DFT results

Crystal, Symmetry, System, Theory, Remark, Highest-frequency Γ mode without LO–TO splitting [cm⁻¹], measured
cuprite (Cu2O), -, +2.4% (001) biaxial strain, CHGNet 0.3.0 (machine-learned potential), without LO-TO splitting, 536, "unstrained Cu2O (cuprite, Pn-3m): highest zone-centre phonon 605 cm⁻¹ (single crystal, infrared reflectance with Kramers-Kronig transformation)"
orthorhombic SiSe2, Ibam, -1.5% biaxial strain in the (100) plane, LDA, doubtful: it relaxed to a cell whose proportions differ from the given one's by over 8%; without LO-TO splitting, 511, "unstrained SiSe2 (bulk chain structure of edge-sharing tetrahedra, Ibam): highest zone-centre phonon 515 cm⁻¹ (Raman)"
half-Heusler HfPtSn, -, same cell size and shape as TiPtSn, PBE, without LO-TO splitting, 190, -
orthorhombic N3Sc2Y, "Immm, orthorhombic", "ε = +1% along [100], all other strain components zero", SevenNet-l3i5 (machine-learned potential), without LO-TO splitting, 546, -
tetragonal HfO6Pb2Sn, "P4/mmm, tetragonal", -, MACE-MPA-0 (machine-learned potential), without LO-TO splitting, 716, -
tetragonal HfO2, -, -3% (001) biaxial strain, PBEsol, without LO-TO splitting, 738, "unstrained HfO2 (monoclinic, P21/c): highest zone-centre phonon 774 cm⁻¹ (highest Raman-active mode, Raman spectroscopy)"
4H-CSi, -, "biaxially strained by +4.5% in the (0001) plane, cell otherwise fixed", PBE, without LO-TO splitting, 847, "unstrained CSi (3C (zinc blende), F-43m): highest zone-centre phonon 797.5 cm⁻¹ (292 K, FTIR reflectance)"
triclinic GeN4Si2, "P1, triclinic", "ε = +1% along [010], all other strain components zero", PBEsol, without LO-TO splitting, 991, -
cubic AuNa3O, "Pm-3m, cubic", -, PW91, without LO-TO splitting, 347, -
1T-PtSe2, "P-3m1, trigonal", -, rev-vdW-DF2, without LO-TO splitting, 213, -
rhombohedral perovskite GaLaO3, -, "biaxially strained by +2.4% in the (0001) plane, cell otherwise fixed", PBE, without LO-TO splitting, 601, -
InAlSb2, P-4m2, at 2 GPa, CHGNet 0.3.0 (machine-learned potential), doubtful: it relaxed to a cell whose proportions differ from the given one's by over 8%; without LO-TO splitting, 239, -
hexagonal AlW, "P-6m2, hexagonal", -, PET-OMat-S (machine-learned potential), without LO-TO splitting, 370, -
Pb2CuH6, I4/mmm, -, PET-OMAD-S (machine-learned potential), doubtful: it relaxed to a cell whose proportions differ from the given one's by over 8%; without LO-TO splitting, 1435, -
trigonal AlInN2, "P3m1, trigonal", +1% [0001] uniaxial strain, PBEsol, without LO-TO splitting, 697, -
rhombohedral Al3GaO6, "R3, rhombohedral", "biaxially strained by +1.5% in the (0001) plane, cell otherwise fixed", LDA, without LO-TO splitting, 706, -
SrAg2Si2, I4/mmm, +3% biaxial strain in the (001) plane, PBEsol, without LO-TO splitting, 392, -
CSi5N8, I-4, -, GFN1-xTB (tight binding), without LO-TO splitting, 829, -
ZrNbCN, P4/mmm, -1% uniaxial strain along [001], vdW-DF-cx, without LO-TO splitting, 594, -
Sc3CdC, Pm-3m, -, PBE, without LO-TO splitting, 373, -
hexagonal AlGaIn2S6, "P-6m2, hexagonal", -, SevenNet-l3i5 (machine-learned potential), without LO-TO splitting, 420, -
TiCu, P-6m2, -, PBEsol, without LO-TO splitting, 251, -
monoclinic O3SnZn, "P2/c, monoclinic", -1% (001) biaxial strain, PBE, without LO-TO splitting, 664, -
cubic I6K3Lu, "Fm-3m, cubic", -, PET-OMat-S (machine-learned potential), without LO-TO splitting, 137, -